Calculated properties

When irarsite (IrAsS) (space group #198) is calculated with r2SCAN, the volume is 16.4 Å³/atom. When CaPdCuGa2 (space group I-4m2) is calculated with PBEsol, the volume is 18.0 Å³/atom. We ran r2SCAN on BaAgBiSe3 (space group P21/m) and found that its volume is 29.3 Å³/atom. We ran PBEsol on silicon(IV) oxide (space group #14) and found that its volume is 14.8 Å³/atom. Experimentally, SiO2 (P3221) has a volume of 12.56 Å³/atom (diffraction). We ran PBEsol+U on ordered CoPSe0.25S0.75 (space group #146) and found that its volume is 13.2 Å³/atom. We ran PET-OMat-S (machine-learned potential) on K3NbSe4 (space group I-43m) and found that its volume is 33.8 Å³/atom. We ran LDA on Cd4 Hg2 S4 Se1 Te1 (space group #1) ((001)-plane biaxial strain: +1.5%) and found that its volume is 26.8 Å³/atom. We ran PBEsol on Au2 Cu1 La1 (space group #139) and found that its volume is 20.6 Å³/atom. We ran MS1 on PdTe2 (space group P-3m1) (-2% uniaxial strain along [11-20]) and found that its volume is 23.8 Å³/atom. In experiments on unstrained PdTe2 (P-3m1), the volume is 23.90 Å³/atom (113 K, diffraction). When ordered Ta0.75Nb0.25Ru (space group #44) is calculated with PET-OMAD-S (machine-learned potential), the volume is 15.5 Å³/atom. We ran TM on Cl1 F6 Rb1 (space group #166) and found that its volume is 14.9 Å³/atom. We ran PBEsol on Cs1 P3 Zn4 (space group #123) (under uniaxial strain of -1.2% in the [001] direction) and found that its volume is 20.6 Å³/atom. In experiments on unstrained Cs1 P3 Zn4 (P4/mmm), the volume is 21.56 Å³/atom (200 K, diffraction). We ran HISS on Ag1 Cu1 Fr2 S4 (space group #38) and found that its volume is 37.8 Å³/atom. We ran GFN1-xTB (tight binding) on ordered In0.5Ga0.5P (space group #156) (at 0.5 GPa) and found that its volume is 23.9 Å³/atom. When Bi1 Li1 Sr1 (space group #194) is calculated with LDA, the volume is 27.5 Å³/atom. When Ag1 Bi3 Sn2 (space group #9) is calculated with r²SCAN+rVV10, the volume is 36.6 Å³/atom.